orthorhombic ordered W0.75Mo0.25S2 in Imm2, (010) biaxial strain, ε = -2%; PBE+D3(BJ); theoretical band gap E_g: 0.89 eV [lab value: W0.75Mo0.25S2 (alloy, P63/mmc): band gap = 2.27 eV (1 layer, 300 K, scanning tunnelling spectroscopy)]
rhombohedral ordered In0.4Al0.6As in R3m, (0001) biaxial strain, ε = +2%; DFT-LDA; orientationally averaged effective hole mass (harmonic average): 0.113 m0; total energy per atom referenced to zero strain: 8.216 meV atom⁻¹; direction-averaged in-plane stress σ_ip (positive for tension): 2.706 GPa